AM05 run on PtAgNiAl [Pmmm] finished: average volume per atom = 14 Å³/atom
DFT (PBEsol) run on D022 titanium trialuminide, under 6 GPa (remark: without LO-TO splitting) finished: top zone-centre optical mode = 375 cm^-1
PBE+U run on TlNiAlF6 [P-31c] finished: net magnetic moment μ = 0.2 μB/atom
PBE+D3 run on CdI2-type magnesium diiodide, +2.4% isotropic strain within the (0001) plane (remark: doubtful) finished: m_e* = 0.50 m0
HSE06@PBE run on Ag5PS4Cl2 [Amm2] finished: calculated band gap E_g = 2.6 eV [observed: band gap 2.71 eV (powder, UV-vis-NIR diffuse reflectance)]
r2SCAN meta-GGA run on InGa4Al3N8 [Cm], +3% uniaxial strain along [001] finished: calculated E_g^dir = 1.974 eV
SCAN run on CsPbCl2Br [P4/mmm], uniaxial strain ε = -3% along [100] finished: directional harmonic mean hole mass ⟨1/m_h*⟩⁻¹ = 0.166 m0
SevenNet-0 (machine-learned potential) run on Sn2HfSiO8 [P2] (remark: without LO-TO splitting) finished: top zone-centre optical mode = 757 cm^-1